Calculated properties

Formula & Symmetry & Case & Functional & Remark & Result & experiment \\
\hline
InS & Pnnm, orthorhombic & - & DFT (r2SCAN) & - & electronic dielectric constant 7.85; ε_ion 5.80; refraction index 2.80; birefringence 0.466; optical reflectivity at photon energies below Eg 0.225; αe 8.25 Å³ per formula unit & - \\
Ga₂AlAsTe₃ & Cm, monoclinic & holes & r2SCAN+SOC & The undoped crystal's own electrons and holes change the coefficient by 10 μV/K or more up to 10¹⁹ per cm³ at 600 K and up to 10¹⁹ at 900 K, and the second set's often at heavier doping and lower temperature too. Those values, of which some even have their sign reversed, hang on the gap, and on giving electrons and holes the same relaxation time. r2SCAN usually makes a gap too narrow. HSE06 gives these bands a gap of 0.75 eV & absolute Seebeck coefficient S(T = 300 K) at doping level N = 1e+18 cm⁻³ 476 μV/K; absolute Seebeck coefficient S(T = 300 K) at doping level N = 1e+19 cm⁻³ 286 μV/K; absolute Seebeck coefficient S(T = 300 K) at doping level N = 1e+20 cm⁻³ 131 μV/K; absolute Seebeck coefficient S(T = 300 K) at doping level N = 1e+21 cm⁻³ 26 μV/K & - \\
Ca₂SnVO₆ & P2₁/c, monoclinic & - & r2SCAN+U & - & maximum phonon frequency 759 cm-1; first moment of the normalized phonon density of states 346 cm-1; ΘD from the first moment of the phonon DOS 663 K; widest phononic band gap 83 cm-1; vibrational energy at 0 K 64.3 meV/atom; mass-specific isochoric heat capacity at 298 K 0.563 J/g·K & - \\
Ba₄In₂Se₂S₅ & P4/mbm, tetragonal & at 300 K & r2SCAN+rVV10 & - & 100 × F_cubic/F_harmonic at classical thermal displacements 20; percentage contribution of four-phonon processes to the scattering of heat-carrying phonons 8; percentage of κ_lat carried by phonon coherences 10 & - \\
Pt2Al & Pnma & at 300 K & DFT (r2SCAN) & metallic, and in good metals electrons carry most of the heat; the lattice part leaves out scattering by electrons, so may be too high & lattice contribution to the thermal conductivity parallel to a 2.6 W/mK; lattice thermal conductivity along the b axis 2.7 W/mK; c-axis phonon thermal conductivity kph 2.0 W/mK & - \\
Na4CdP2 & R-3m & - & r2SCAN+rVV10 & - & energy above hull (E_hull) 19 meV/atom; cohesive energy 2.29 eV/atom; mass density 2.44 g/cm³ & - \\
BaMg₂Al₂N₄ & Cm, monoclinic & electrons & HSE06+SOC & - & absolute Seebeck coefficient S(T = 900 K) at doping level N = 1e+18 cm⁻³ -650 μV/K; absolute Seebeck coefficient S(T = 900 K) at doping level N = 1e+19 cm⁻³ -452 μV/K; absolute Seebeck coefficient S(T = 900 K) at doping level N = 1e+20 cm⁻³ -259 μV/K; absolute Seebeck coefficient S(T = 900 K) at doping level N = 1e+21 cm⁻³ -98 μV/K & - \\
Li2BaMg(PO4)2 & P-3 & holes & r2SCAN+SOC & - & absolute Seebeck coefficient S(T = 600 K) at doping level N = 1e+18 cm⁻³ 839 μV/K; absolute Seebeck coefficient S(T = 600 K) at doping level N = 1e+19 cm⁻³ 641 μV/K; absolute Seebeck coefficient S(T = 600 K) at doping level N = 1e+20 cm⁻³ 443 μV/K; absolute Seebeck coefficient S(T = 600 K) at doping level N = 1e+21 cm⁻³ 246 μV/K & - \\
AgScW2O8 & C2/c & at 300 K & DFT (r2SCAN) & - & lattice contribution to the thermal conductivity parallel to a 3.1 W/mK; lattice thermal conductivity along the b axis 2.3 W/mK; c-axis phonon thermal conductivity kph 5.2 W/mK & - \\
TaPtAl & F-43m, cubic & - & hybrid DFT (HSE06) & - & electronic dielectric constant 17.6; refraction index 4.19; birefringence 0.000; optical reflectivity at photon energies below Eg 0.378; αe 11.1 Å³ per formula unit & - \\
AgRu3O12 & R3c & - & DFT (r2SCAN) & has imaginary modes; may be too low, without LO-TO splitting & maximum phonon frequency 971 cm-1 & - \\
GaAlP₂ & I-42d, tetragonal & - & DFT (r2SCAN) & - & mass-specific isochoric heat capacity at 298 K 0.530 J/g·K & - \\
Bi₂Se₃ & P-3m1, trigonal & - & r2SCAN+rVV10 & without LO-TO splitting & highest optical phonon frequency at Γ 184 cm-1 & Bi2Se3 (rhombohedral, R-3m): highest zone-centre phonon 174 cm⁻¹ (Raman spectroscopy) \\
AgInGeSe₄ & I-4, tetragonal & - & r2SCAN+rVV10 and r2SCAN & - & frequency of the most intense Raman mode 170 cm-1; strongest Raman peak area as % of total spectral area 54; Raman efficiency (strongest line) 5800 ×10⁻⁹ per cm per sr; Raman scattering efficiency integrated over the whole spectrum 11000 ×10⁻⁹ per cm per sr; orientationally averaged clamped-ion permittivity 7.09 & - \\
HfRuIrAl & F-43m, cubic & holes & r2SCAN+SOC & The undoped crystal's own electrons and holes change the coefficient by 10 μV/K or more up to 10¹⁹ per cm³ at 300 K, up to 10¹⁹ at 600 K and up to 10²⁰ at 900 K, and the second set's often at heavier doping and lower temperature too. Those values, of which some even have their sign reversed, hang on the gap, and on giving electrons and holes the same relaxation time. HSE06 gives these bands a gap of 0.49 eV & absolute Seebeck coefficient S(T = 600 K) at doping level N = 1e+18 cm⁻³ -24 μV/K; absolute Seebeck coefficient S(T = 600 K) at doping level N = 1e+19 cm⁻³ 12 μV/K; absolute Seebeck coefficient S(T = 600 K) at doping level N = 1e+20 cm⁻³ 96 μV/K & - \\
Mg₂(BO₃)F & Pnma, orthorhombic & holes & r2SCAN+SOC & The holes are so heavy that they may hop rather than move in bands, which the calculation assumes & absolute Seebeck coefficient S(T = 300 K) at doping level N = 1e+18 cm⁻³ 822 μV/K; absolute Seebeck coefficient S(T = 300 K) at doping level N = 1e+19 cm⁻³ 624 μV/K; absolute Seebeck coefficient S(T = 300 K) at doping level N = 1e+20 cm⁻³ 425 μV/K; absolute Seebeck coefficient S(T = 300 K) at doping level N = 1e+21 cm⁻³ 225 μV/K & - \\
CrAsSe3 & Pnma & - & r2SCAN+rVV10 & - & √⟨u_a²⟩ of Se at 298 K 0.119 angstrom; root-mean-square displacement of selenium atoms along b at 298 K 0.088 angstrom; u_rms,∥c(Se, 298 K) 0.108 angstrom & - \\
SrMg₂Ga₂N₄ & Cm, monoclinic & - & DFT (r2SCAN) & - & RI for light linearly polarised in the direction θ = 7° (from z), φ = 180° (from x) 2.318; refractive index for polarisation parallel to the b-axis 2.338; RI for light linearly polarised in the direction θ = 83° (from z), φ = 0° (from x) 2.360 & - \\
MnAl6 & Cmcm & - & DFT (r2SCAN) & - & compliance coefficient S11 (0 K) 4.83 1/TPa; compliance coefficient S22 (0 K) 6.58 1/TPa; compliance coefficient S33 (0 K) 8.24 1/TPa; compliance coefficient S12 (0 K) -0.34 1/TPa; compliance coefficient S13 (0 K) -1.12 1/TPa; compliance coefficient S23 (0 K) -2.65 1/TPa & - \\
Zn4TeSe2S & I-42m & - & DFT (r2SCAN) & - & mean on-site interatomic force constant (IFC) for Zn 96 N/m; mean on-site interatomic force constant (IFC) for Te 140 N/m; mean on-site interatomic force constant (IFC) for Se 135 N/m; mean on-site interatomic force constant (IFC) for S 142 N/m & - \\
BaGeB2Se6 & P1 & - & DFT (r2SCAN) & signs depend on the cell's orientation & Pockels coefficient r33 1.60 pm/V; Pockels coefficient r12 -1.55 pm/V; Pockels coefficient r32 -1.36 pm/V; Pockels coefficient r21 1.30 pm/V; Pockels coefficient r62 0.97 pm/V; Pockels coefficient r43 -0.89 pm/V & - \\
AgZnCrF₆ & P-31c, trigonal & at 300 K & r2SCAN+U & - & intragrain lattice thermal conductivity along a for a grain size of 100 nm 1.8 W/mK; intragranular κ_lat along the b axis (grain size 100 nm) 1.8 W/mK; single-grain lattice thermal conductivity κl (c axis, 100 nm grain) 0.87 W/mK & - \\
SrCaZnN₂ & I4mm, tetragonal & - & DFT (r2SCAN) & - & mean LO phonon frequency ωLO 46 meV & - \\
SrAu₂O₄ & I4₁/a, tetragonal & - & DFT (r2SCAN) & - & thermal pressure coefficient along the a axis at 300 K 2.6 MPa/K; thermal pressure coefficient along the b axis at 300 K 2.6 MPa/K; thermal pressure coefficient along the c axis at 300 K 3.0 MPa/K & - \\